Ga₄CdSb₄Se [R3m]
functional: r2SCAN+rVV10
lattice thermal conductivity along a at 300 K by the Boltzmann equation in r2SCAN: 12.88 W/(m K)
lattice thermal conductivity along b at 300 K by the Boltzmann equation in r2SCAN: 12.88 W/(m K)
lattice thermal conductivity along c at 300 K by the Boltzmann equation in r2SCAN: 7.54 W/(m K)
free path beyond which half of the heat is carried at 300 K by the Boltzmann equation in r2SCAN: 118.1 nm
mean lattice thermal conductivity with one isotope of each element at 300 K by the Boltzmann equation in r2SCAN: 11.31 W/(m K)
share of the heat-carrying phonons' scattering that is by four-phonon collisions at 300 K by the Boltzmann equation in r2SCAN: 17.8 %

ordered Hf₀.₅Ti₀.₅Nb(110) [F-43m]
functional: GGA-PBEsol
surface energy: 1.98 J/m²

Sr₂K₃P [R-3m], spin-orbit: if heavy
functional: anisotropic Eliashberg theory in r2SCAN
superconducting temperature by anisotropic Eliashberg theory in r2SCAN, with any correction for spin-orbit coupling: 0.0 K

BeY₆Br₁₂ [R-3]
functional: a learned potential, harmonic, on a structure that the potential relaxed and DFT didn't
lowest optical phonon at Γ (negative if imaginary) by a learned potential: 41 cm⁻¹
highest phonon at Γ without the LO shift by a learned potential: 522 cm⁻¹
lowest phonon among the waves that double the cell (negative if imaginary) by a learned potential: 26 cm⁻¹
most imaginary phonon (negative, or 0 if there is none) by a learned potential: 0 cm⁻¹
top of the phonon spectrum by a learned potential: 535 cm⁻¹
mean phonon frequency by a learned potential: 135 cm⁻¹

InGeSe₃ [R-3], carriers: electrons
functional: HSE
least vertical distance from the electrons' band to the next, near its edge, in HSE06, up to 5 eV: 1.12 eV
limited density-of-states mass of the electrons in HSE06: 0.15 mₑ

PtGeIrAsS₂ [Pca2₁]
functional: an optimally tuned hybrid (PBE-based)
tuned share of exact exchange at short range: 19.1 %
spread of the Wannier function that it's tuned on: 4.58 Å²

nickel diphosphide(100) [Pbca], no spin
functional: r²SCAN
surface energy: 1.00 J/m²

ordered Sr₀.₂₅Ca₀.₇₅MgSi [P-6m2]
functional: r²SCAN
calculated band gap: 0.00 eV

BeZnS₂ [P-4m2]
functional: DD-r2SCANH with spin-orbit coupling
calculated band gap: 4.63 eV

W₆VO₁₂ [P1]
functional: HSE
calculated least direct gap: 1.46 eV
calculated band gap with spin-orbit coupling: 1.35 eV

Al₆CoSi₂(11-21) [P-62m], no spin
functional: r²SCAN
surface energy: 1.23 J/m²

Nb₂Zr₃Ge₃(10-11) [P6₃/mcm]
functional: r²SCAN
surface energy: 2.11 J/m²

MoSc₂N₄ [Fd-3m], temperature: 300
functional: r²SCAN
lattice thermal conductivity along c at 300 K by the Boltzmann equation in r2SCAN: 16.38 W/(m K)

NbTcN [P4/nmm]
functional: GGA-PBEsol
logarithmic mean energy of the phonons that couple: 23.7 meV
London penetration depth without defects: 46 nm
coherence length without defects: 119 nm
spread of the superconducting gap over the Fermi surface: 92 %
product of λ and the phonons' mean square energy: 538 meV²

Cs2WO4 [C2/m]
functional: r²SCAN
density: 5.21 g/cm³
energy above competing phases: -138 meV/atom
cohesive energy: 5.33 eV/atom

bismuth phosphide [R3m]
functional: HSE
remark: without spin-orbit coupling
calculated band gap: 0.23 eV

AsTeI [R3m]
functional: HSE06+D3
net magnetic moment: 0.00 μB per atom

NbYN₂ [P6₃/mmc]
functional: fully quasi-harmonic phonons in HSE06 (with r2SCAN's k-mesh correction)
mean linear thermal expansion at 300 K in the full quasi-harmonic approximation by HSE06: 5.4 10⁻⁶/K

MgBe2S3 [Imm2], temperature: 300, grain: 20
functional: r²SCAN
lattice thermal conductivity in its best direction at 300 K by the Boltzmann equation in r2SCAN: 39.85 W/(m K)
mean lattice thermal conductivity with one isotope of each element at 300 K by the Boltzmann equation in r2SCAN: 33.42 W/(m K)
share of the heat-carrying phonons' scattering that is by four-phonon collisions at 300 K by the Boltzmann equation in r2SCAN: 4.8 %
free path beyond which half of the heat is carried at 300 K by the Boltzmann equation in r2SCAN: 98.6 nm
lattice thermal conductivity along a at 300 K by the Boltzmann equation in r2SCAN: 39.85 W/(m K)
lattice thermal conductivity along b at 300 K by the Boltzmann equation in r2SCAN: 27.09 W/(m K)

AgMg2AlTe4 [I-4], wavelength: 355, thickness: 2000, diameter: 80, bias: 5, gap: HSE06, bands: semilocal
functional: a photodiode's simulation (drift-diffusion, with HSE06's gap and AMSET on r2SCAN's bands)
photodiode bandwidth: 11.13 GHz
quantum efficiency at 355 nm: 100 %
bandwidth-efficiency product: 11.13 GHz
saturation current density: 610.4 A/cm²

BeTc₅Si₂ [I4/mcm]
functional: r²SCAN
bulk modulus: 276 GPa

MnGe₂O₆ [P4₂/mnm]
functional: r²SCAN
largest atomic moment: 2.48 μB
magnetisation: 0.00 T
lead of parallel spins over the best other order: -1 meV per magnetic atom

silicon dioxide [Ia-3]
functional: HSE
calculated least direct gap: 7.84 eV
experiment: SiO2 (P42/mnm): optical gap 8.75 eV (single crystal, 290 K, optical absorption threshold)

WTi₄O₁₁ [Pmm2]
functional: HSE
calculated band gap: 0.69 eV